DFT results

| formula | symmetry | case | method | remark | result | measured |
|---|---|---|---|---|---|---|
| V2La3N6 | I4/mmm | - | r2SCAN | - | a-axis lattice constant 3.901 angstrom; cell parameter along the c axis 19.99 angstrom; theoretical density 6.580 g/cm3; mean distance to the closest neighbouring atom 2.079 angstrom | a = 3.905, c = 20.215 Å (diffraction) |
| C20H17N3O3 | P1 | at 4 GPa | LDA | doubtful | mh* (harmonic average over directions) 5.258 m₀ | - |
| ordered PbS0.25Se0.75 | Cmmm | - | PET-OMAD-S (machine-learned potential) | - | E_form -0.5 eV/atom | - |
| Pt4ScCa3 | P4/mmm | - | r2SCAN | - | volume per atom 20 Å³/atom | - |
| ordered Mg0.4Hg0.6Se | I-4m2 | in the unit cell of Mg2Hg3S5 | HSE06 | - | strong-absorption edge at α = 10 × 10⁴ cm⁻¹ 2.812 eV; R(589 nm) 24.10 %; refractive index n (λ = 589 nm) 2.899; Im(ñ) at 589 nm 0.274; refractive index n (λ = 193 nm) 2.357; Im(ñ) at 193 nm 1.223 | - |
| C18Br6 | Fdd2 | at a pressure of 1.5 GPa | rVV10 | - | volume per atom 18 Å³/atom | C18Br6 (Fdd2) at ambient pressure: volume 19.28 Å³/atom (150 K, diffraction) |
| Cu2NaKTeSe | P-3m1 | sheared by +1.8% between the [11-20] and [1-100] axes | PET-MAD-S 1.6 (machine-learned potential) | - | energy relative to the unstrained structure 0.808 meV atom⁻¹; tangential stress 0.592 GPa | - |
| PbNi6Cr | P4/mmm | - | MS0 | doubtful | E_form 0.1 eV/atom | - |